According to EAM (force field), L10 titanium aluminide (P = 4 GPa) (remark: without LO-TO splitting) has a top zone-centre optical mode of 439 cm-1.
According to PBEsol, AlB2-type tantalum diboride [No. 191] (P = 9 GPa) (remark: without LO-TO splitting) has a top zone-centre optical mode of 852 cm-1.
At the PET-OMat-S (machine-learned potential) level, Lu [P63/mmc] (remark: without LO-TO splitting) shows a top zone-centre optical mode of 114 cm-1.
According to PET-OMAD-S (machine-learned potential), HfWMoC3 [P3m1] (remark: without LO-TO splitting) has a top zone-centre optical mode of 676 cm-1.
According to PBEsol, wurtzite zinc oxide (remark: without LO-TO splitting) has a top zone-centre optical mode of 532 cm-1. In the lab, it shows a highest zone-centre phonon of 551.7 cm⁻¹ (single crystal, 10 K, inelastic neutron scattering).
At the PBEsol level, HfNbC2 [No. 166] (remark: without LO-TO splitting) shows a top zone-centre optical mode of 698 cm-1.
According to PBEsol, lithium azide [No. 166] (remark: without LO-TO splitting) has a top zone-centre optical mode of 2277 cm-1. In the lab, LiN3 (C2/m) shows a highest zone-centre phonon of 2092 cm⁻¹ (infrared-active asymmetric azide stretch).
According to PBEsol, calcium magnesium metasilicate [No. 148] (remark: without LO-TO splitting) has a top zone-centre optical mode of 791 cm-1. When CaMgSi2O6 (C2/c) is measured, the highest zone-centre phonon is 1074 cm⁻¹ (powder, FTIR absorption peak).
According to PET-OMAD-S (machine-learned potential), B1 yttrium monosulfide (P = 0.5 GPa) (remark: without LO-TO splitting) has a top zone-centre optical mode of 298 cm-1.
According to PBEsol, MgBe2N2 [No. 164] (remark: without LO-TO splitting) has a top zone-centre optical mode of 795 cm-1.
At the PET-OMAD-S (machine-learned potential) level, B1 hafnium carbide (uniaxial strain ∥ [001]: -1.5%) (remark: without LO-TO splitting) shows a top zone-centre optical mode of 457 cm-1.
At the PET-OMAD-S (machine-learned potential) level, NbTaW2 [P4/mmm] (remark: without LO-TO splitting) shows a top zone-centre optical mode of 239 cm-1.
According to PET-OMAD-S (machine-learned potential), KCdBi [No. 129] (remark: without LO-TO splitting) has a top zone-centre optical mode of 127 cm-1.
At the PET-OMAD-S (machine-learned potential) level, nickel trialuminide [No. 187] (remark: without LO-TO splitting) shows a top zone-centre optical mode of 354 cm-1.
According to PBEsol, CsCl-type CaTl [Pm-3m] (remark: without LO-TO splitting) has a top zone-centre optical mode of 133 cm-1.
According to PBEsol, In2GaAs2Sb [I-4m2] (remark: without LO-TO splitting) has a top zone-centre optical mode of 229 cm-1.
At the PET-OMAD-S (machine-learned potential) level, Zr2TiC3 [I4/mmm] (remark: without LO-TO splitting) shows a top zone-centre optical mode of 692 cm-1.
According to PBEsol, nickeline (nickel arsenide) (remark: without LO-TO splitting) has a top zone-centre optical mode of 298 cm-1.
At the PET-OMat-S (machine-learned potential) level, BGaP2 [P-4m2] (remark: without LO-TO splitting) shows a top zone-centre optical mode of 662 cm-1.
At the PET-OMAD-S (machine-learned potential) level, chalcopyrite Al0.5Ga0.5N (remark: without LO-TO splitting) shows a top zone-centre optical mode of 704 cm-1.
According to PBEsol, TaWGe [No. 156] (remark: without LO-TO splitting) has a top zone-centre optical mode of 251 cm-1.
According to PET-MAD-S 1.6 (machine-learned potential), diplatinum silicide [No. 139] (-3% (001) biaxial strain) (remark: without LO-TO splitting) has a top zone-centre optical mode of 332 cm-1.
According to PBEsol, sulvanite-type copper vanadium selenide (remark: without LO-TO splitting) has a top zone-centre optical mode of 347 cm-1. Experimentally, Cu3VSe4 (P-43m) has a highest zone-centre phonon of 345.8 cm⁻¹ (nanostructure, Raman at 633 nm).
According to PBEsol, LuNi2Si2 [No. 139] (remark: without LO-TO splitting) has a top zone-centre optical mode of 438 cm-1.
According to PBEsol+D3, Ca2AsBr [No. 166] (remark: without LO-TO splitting) has a top zone-centre optical mode of 248 cm-1.
At the PET-OMAD-S (machine-learned potential) level, ordered Sc0.5In0.5N [No. 166] (remark: without LO-TO splitting) shows a top zone-centre optical mode of 570 cm-1.
According to PBEsol, B2NAs [No. 115] (P = 9 GPa) (remark: without LO-TO splitting) has a top zone-centre optical mode of 864 cm-1.
At the MACE-MPA-0 (machine-learned potential) level, W2Nb [No. 164] (constrained to the W2Mo lattice) (remark: without LO-TO splitting) shows a top zone-centre optical mode of 265 cm-1.
According to PBEsol, Li2AuGa [No. 216] (remark: without LO-TO splitting) has a top zone-centre optical mode of 401 cm-1.
At the r2SCAN level, alpha-titanium (-2.4% (0001) biaxial strain) (remark: without LO-TO splitting) shows a top zone-centre optical mode of 179 cm-1.
At the PBEsol level, α-AlF3 [R-3c] (remark: without LO-TO splitting) shows a top zone-centre optical mode of 694 cm-1.
According to SevenNet-0 (machine-learned potential), AlZrC2 [No. 166] (remark: without LO-TO splitting) has a top zone-centre optical mode of 756 cm-1.